Computed values

Q: What does DFT (PBEsol) give for the V_{Y}^× defect in Au5Y [F-43m] (yttrium-rich, 24 atoms/cell)?
A: The formation energy E_f is 3.88 eV.

Q: What does r2SCAN meta-GGA give for the Mg_{Sb}^× defect in Pt5Mg2Sb [Pbam] (32 atoms per supercell)?
A: The N(E) within ~0.4 eV of EF is 0.257 states/eV per atom.

Q: What does r2SCAN meta-GGA give for the (11-20) Zr4C2SbS surface [P-6m2] (8.5 Å slab)?
A: The N(E) within ~0.2 eV of EF is 0.497 states/eV per atom.

Task: estimate the HSE06 hybrid DFT result for the Ge_{Cu} defect in CuAu-ordered copper indium disulfide (1 in every 8 substituted) (remark: doubtful: it includes the strain energy of another functional's geometry).
Answer: ΔE_sub 3.05 eV

Task: estimate the DFT (PBEsol) result for the (10-10) AlSr6Sb2 surface [P-62m] (14.9 Å slab).
Answer: vacuum work function 2.59 eV

Q: What does r²SCAN+rVV10 give for a 2D form of Sn2Te3 [R-3m] (1 ML)?
A: The enthalpy of formation is -0.17 eV/atom.

Task: estimate the SCAN result for Y substituting for Ca in CaCr2O6 [C2/m] (1 in 4).
Answer: total spin moment ms of the cell 9 μ_B and maximum local spin moment 1.400 μ_B

Task: estimate the vdW-DF-C09 result for the P_{In}^× defect (site 2 of 3) in AlInPSb [Pmm2] (24 atoms per supercell).
Answer: total spin moment ms of the cell 0.001 μ_B and maximum local spin moment 0.000 μ_B

Q: What does r²SCAN+rVV10 give for Fe4MnCuO8 [F-43m]?
A: The N(E) within ~0.4 eV of EF is 0.450 states/eV per atom, the spin polarisation near the Fermi level is 62.34 % and the maximum local spin moment is 4.059 μ_B.

Q: What does HSE06 hybrid DFT give for Ga3AlNi4Mn4Nb4 [P-43m]?
A: The N(E) within ~0.4 eV of EF is 0.523 states/eV per atom.

Task: estimate the PET-OMat-S (machine-learned potential) result for rock-salt HgTe [Fm-3m].
Answer: Voigt–Reuss–Hill shear modulus 18.83 GPa, Hill-averaged Young's modulus 50.35 GPa, elastic stiffness c11 84.91 GPa, elastic stiffness c12 34.72 GPa, elastic stiffness c44 15.52 GPa and Poisson's ratio (Hill) 0.337
As measured, HgTe (F-43m) has a shear modulus of 14.7 GPa, a Young's modulus of 39.4 GPa (290 K, Hill average from single-crystal stiffnesses) and a Poisson's ratio of 0.344 (isotropic average of measured elastic constants).

Q: What does r2SCAN meta-GGA give for CdFrP [P4/nmm]?
A: The cell volume per atom is 31.7 A^3/atom.

Task: estimate the DFT-LDA result for the (110) AgPd5 surface [P4/mmm] (11.7 Å slab) (remark: doubtful: it includes the strain energy of another functional's geometry).
Answer: surface formation energy 1.97 J m-2

Task: estimate the BLYP+SOC result for Ni2MgAsO6 [R3].
Answer: N(E) within ~0.4 eV of EF 0.262 states/eV per atom, maximum local spin moment 1.287 μ_B and maximum magnitude of the site-projected orbital moment 0.087 μ_B

Q: What does HSE06 hybrid DFT give for the V_{N}^× defect in ZnHgC4N4Se4 [P1] (28 atoms per supercell)?
A: The computed max. energy gap near EF is 1.754 eV, the computed HOMO-LUMO energy gap ΔEHL is 1.754 eV, the total spin moment ms of the cell is 1 μ_B and the maximum local spin moment is 0.432 μ_B.

Q: What does optB88-vdW give for the (11-20) GaAuS2 surface [R-3m] (7.2 Å slab) (remark: doubtful: it includes the strain energy of another functional's geometry)?
A: The surface formation energy is 0.33 J m-2.